DFT results

DFT-r2SCAN gives BaSrMg$_{2}$ in #123 an unsigned quadrupole coupling constant (QCC) of Sr of 7.98 MHz, a highest pure quadrupole resonance frequency of strontium of 1.33 MHz and a V$_{zz}$(Mg) of -0.03 ×10²¹ V/m².
DFT-r2SCAN gives Na$_{2}$Sc$_{2}$TiS$_{6}$ in #12 a calculated band gap of 1.2 eV.
DFT-r2SCAN predicts that ZrFe$_{3}$Zn$_{9}$ in #12 has a mean atoms-in-molecules (AIM) basin volume for Zr of 15.9 Å3, a mean atoms-in-molecules (AIM) basin volume for Fe of 13.1 Å3 and a mean atoms-in-molecules (AIM) basin volume for Zn of 14.4 Å3.
DFT-r2SCAN predicts that Ni2CuB2 in P4/mbm has a G of 94.9 GPa, a Young's modulus E of 254 GPa, a ν of 0.34, a mass per unit volume of 7.95 g/cc, a K of 257 GPa and a universal elastic anisotropy index of 1.5.
r2SCAN+rVV10 gives Cs2ThBr8 in C2/m a number of 5p electrons per cesium atom in filled states of 6.0, a Cs 5p-band center vs. VBM (occupied states) of -7.03 eV, a number of 6d electrons per thorium atom in filled states of 2.1, a number of 5f electrons per thorium atom in filled states of 0.6, a Th 5f-band center vs. VBM (occupied states) of -1.07 eV and a number of 4p electrons per bromine atom in filled states of 5.3.
r2SCAN shifted to the HSE06 gap + spin-orbit coupling gives CdPb$_{2}$O$_{2}$At$_{2}$ in #12 a long-wavelength index of refraction of 2.68, an electronic part of the relative permittivity (ε$_{el}$) of 7.20, an optical constant n at 589 nm of 3.17, a birefringence Δn at long wavelengths of 0.291, a 589 nm birefringence of 0.675 and a photon energy hν at the 1 per micron onset of direct absorption of 2.03 eV.
DFT-r2SCAN predicts that Ba2AgZn4Ge3 in P-4m2 has an absorptive part of the interband relative permittivity at 3 eV of 16 and an absorptive part of the interband relative permittivity at 5 eV of 6.2.
DFT-r2SCAN predicts that RbTiO(PO4) in Pna21 has a calculated E$_{g}$^dir of 3.55 eV. When it is measured, the optical gap is 3.35 eV (along b, polarized transmission).
DFT-r2SCAN predicts that CrNbN in P4/nmm (remark: metallic, and in good metals electrons carry most of the heat) has a K/G of 1.39, a speed of longitudinal sound waves of 7.56 km/s, a transverse speed of sound of 4.58 km/s, a v$_{m}$ of 5.06 km/s, a Debye temperature T$_{D}$ of 672 K and a minimum lattice contribution to the thermal conductivity of 1.8 W/m·K.
DFT-r2SCAN gives CsSrNp2O7 in P4/mmm a total magnetic moment per atom of 0.1 μ_B/atom.
r2SCAN+rVV10 gives BaCa4Te5 in C2/m a pressure coefficient of the band gap dE_g/dP of -69.0 meV/GPa, a calculated volume deformation potential of the band gap a$_{V}$ of 2.69 eV, a calculated volume deformation potential of the minimum direct band gap of 1.81 eV and a K of 39.0 GPa.
DFT-HSE06 gives NbVTe$_{4}$ in #10 a calculated band gap of 0.0 eV.
DFT-r2SCAN gives MgAg in #62 a L* value of 86, a CIELAB a* (+ red, − green) of 9, a yellowness (b*) of -2 and a metric chroma C*$_{ab}$ of 9.
r2SCAN+U+rVV10 shifted to the HSE06 gap gives InTiSn2Cl8 in P-1 a calculated absorption edge offset above E$_{g}$ of 0.22 eV, a photon energy hν at the 10 per micron onset of direct absorption of 3.60 eV, an absorption coefficient at 589 nm from direct transitions of 0.00 per μm and an ideal solar cell efficiency for a 0.5 μm thick absorber with direct absorption only of 6.6 %.
DFT-r2SCAN gives SrCeN2 in R-3m a G of 63.7 GPa, a Young's modulus E of 163 GPa, a ν of 0.28, a mass per unit volume of 6.19 g/cc, a K of 124 GPa and a universal elastic anisotropy index of 0.28.
DFT-r2SCAN gives TiPtGa in P63/mmc a mean Ti spin moment together with the spin it induces in its surroundings of 0.54 Bohr magnetons.
r2SCAN+rVV10 gives HfZrSeS$_{5}$ in #6 a density of states effective mass of holes of 2.0 m_e, an effective density of states at the valence band edge at 300 K of 6.9e+19 cm^-3 and an energy separation ΔE to the next valence band of 0.11 eV.
DFT-r2SCAN gives SrNi$_{3}$Ge$_{2}$ in #12 a nearest-neighbour bond length d(Ni–Ge) of 2.31 angstrom and a nearest-neighbour bond length d(Sr–Ge) of 3.19 angstrom.
DFT-r2SCAN predicts that ScPtP in #189 has an absorptive part of the interband relative permittivity at 3 eV of 13 and an absorptive part of the interband relative permittivity at 5 eV of 8.9.
DFT-HSE06 predicts that KAlTiO$_{4}$ in #159 has a calculated E$_{g}$^dir of 6.01 eV and a calculated band gap with SOC of 6.01 eV.
DFT-r2SCAN gives TiCo3Ga2 in P4/mmm an unscreened intraband plasma energy of 3.72 eV, a lowest principal unscreened plasma frequency of 1.20 eV, a lowest bulk plasmon energy of 16.73 eV, a total solar absorptance of an opaque surface of 49 %, a luminous transmittance of a 10 nm thick film of 21 % and a spectral width of the indefinite-permittivity range of 0.23 eV.
r2SCAN shifted to the HSE06 gap gives BiIn$_{2}$SbO$_{8}$ in #65 an index of refraction along a at a wavelength of 589 nm of 2.42, a refractive index for 589 nm light polarised parallel to the b-axis of 2.32 and a refractive index along the c axis at 589 nm of 2.29.
DFT-r2SCAN gives GdB$_{6}$O$_{9}$(OH)$_{3}$ in #161 a J$_{s}$ of 0.38 T.
DFT-r2SCAN gives Sc$_{3}$FePd$_{2}$ in #123 a real dielectric function ε$_{1}$(633 nm) of -4.6 and an ε$_{2}$ at 633 nm of 11.
r2SCAN+U predicts that RbNaCu2F6 in Pmmm has an unsigned quadrupole coupling constant (QCC) of Na of 1.85 MHz, a highest pure quadrupole resonance frequency of sodium of 0.991 MHz, a V$_{zz}$(Cu) of -27.9 ×10²¹ V/m², an EFG asymmetry parameter η at the Cu site of 0.57, an unsigned quadrupole coupling constant (QCC) of Cu of 148 MHz and a highest pure quadrupole resonance frequency of copper of 78.1 MHz.
r2SCAN+rVV10 predicts that Zn$_{2}$AlTe$_{4}$ in #111 has a wavelength of the reflectance dip of 750 nm and a dip reflectivity R$_{dip}$ of 8 %.
DFT-r2SCAN predicts that La$_{4}$Rh$_{4}$O$_{11}$ in #6 has an electron effective mass along b of 0.094 m_e, an electron effective mass at 2° from the c axis of 21 m_e and an effective mass of conduction electrons along a direction inclined 2° to the reciprocal lattice vector a* of 27 m_e.
DFT-r2SCAN predicts that ScAu$_{5}$Zn$_{4}$ in #123 has an absorptive part of the interband relative permittivity at 0.5 eV of 156, an absorptive part of the interband relative permittivity at 0.75 eV of 54, an absorptive part of the interband relative permittivity at 1 eV of 26, an absorptive part of the interband relative permittivity at 1.25 eV of 14, an absorptive part of the interband relative permittivity at 1.5 eV of 9.7 and an absorptive part of the interband relative permittivity at 2 eV of 12.
DFT-r2SCAN predicts that La4CuN in Pmmn has a number of 2p electrons per nitrogen atom in filled states of 3.8 and an occupied N 2p band center relative to the Fermi level of -3.22 eV.
r2SCAN+rVV10 predicts that C$_{6}$H$_{17}$GeN$_{3}$S$_{3}$ in #2 has an average QTAIM charge of N of -1.12 e, an average QTAIM charge of H of 0.17 e, an average QTAIM charge of Ge of 1.41 e, an average QTAIM charge of C of 0.32 e and an average QTAIM charge of S of -0.95 e.
r2SCAN+rVV10 predicts that NiAuTe$_{2}$ in #166 has a DOS(E$_{F}$) of 0.25 per eV per atom.
r2SCAN+rVV10 predicts that C$_{16}$H$_{20}$N$_{2}$ in #14 has an electron effective mass at 6° from the normal to the ab plane of 1.1 m_e, an electron effective mass along b of 6.4 m_e and an electron effective mass in a direction tilted 6 degrees from the a axis of 9.3 m_e.